Computed values

formula, space group, functional, calculated energy gap [eV], measured
TiSnO3Te, R-3, r2SCAN, 0.0, -
Ca2Ru2Si, Immm, r2SCAN, 0.0, -
Rb3TlF6, I4/mmm, HSE06, 4.9, -
PbV2O6, C2/m, HSE06, 3.1, PbV2O6 (Pnma): band gap 2.6 eV